Computed values

θ-Al2O3 (space group C2/m) (uniaxial strain ε = -2.4% along [001]) was studied in PBEsol, where its a-axis length equals 11.95 Å, its b equals 2.919 Å, its cell length c equals 5.502 Å, its mass density equals 3.626 g cm⁻³, its mean nearest-neighbour distance equals 1.783 Å and its minimum first-shell distance around Al equals 1.748 Å. As measured, Al2O3 (C2/m) has a = 11.795, b = 2.91, c = 5.621 Å (powder, diffraction structure refinement, on the paper's own axes). As measured, unstrained Al2O3 (θ, C2/m) has a density of 3600 kg/m³ (approximate value). tetragonal InSr2NbO6 (space group P4/mmm) was studied in r2SCAN, where its mh* (harmonic average over directions) equals 0.630 m_0. orthorhombic SnGeSi2O8 (space group Amm2) was studied in rigid-ion Morse (force field), where its max. Γ phonon freq. (computed cell) equals 992.9 cm⁻¹ and its total-energy difference E − E(ordered Pmmm) equals 3.299 meV atom⁻¹. Within PET-OMat-S (machine-learned potential), monoclinic PdPtCo2O4 (space group C2/m) (uniaxial strain ε = +1% along [001]) is found to have a volume of 10.6 A^3/atom. GeSiN2O (space group Cm) (+1.5% uniaxial strain along [100]) was studied in PBEsol, where its electron band mass equals 0.45 m_0. Within HSE06@PBE, a 2D sheet of GeBi2S2Te2 is found to have a computed smallest direct gap of 0.788 eV. Within PBEsol, CdInGaSe4 (space group I-4) (-4.5% biaxial strain in the (110) plane) is found to have a mh* (harmonic average over directions) of 0.184 m_0, an energy relative to the unstrained structure of 27.80 meV atom⁻¹ and a direction-averaged in-plane stress σip (positive for tension) of -3.824 GPa. cubic Na3OI (space group Pm-3m) (+2.4% biaxial strain parallel to (001)) was studied in SevenNet-0 (machine-learned potential), where its energy relative to the unstrained structure equals 4.666 meV atom⁻¹ and its direction-averaged in-plane stress σip (positive for tension) equals 1.393 GPa. 6H-ZnS (+1.6% biaxial strain parallel to (0001)) was studied in Stillinger-Weber (force field), where its volume equals 20.0 A^3/atom. Experimentally, unstrained ZnS (10-layer polytype, P63mc) has a volume of 19.76 Å³/atom (diffraction). Within PBEsol, wurtzite InN (space group P63mc) is found to have a mass density of 6.940 g cm⁻³, a mean nearest-neighbour distance of 2.153 Å, an a-axis length of 3.532 Å, a cell length c of 5.707 Å and a mean distance d_avg of the 4 nearest atoms from the In site of 2.155 Å. In the lab, InN (P63mc) shows a density of 6.88 g/cm³ and a = 3.545, c = 5.703 Å (wurtzite, 298 K). Within GW (G0W0@PBE), cubic K2Te (space group Fm-3m) (under +6.75% shear between [001] and [110]) is found to have a computed smallest direct gap of 3.942 eV. Within PBEsol, Ta3NbC4 (space group Pmmm) is found to have a DOS near EF (about ±0.2 eV) of 0.300 states/eV per atom.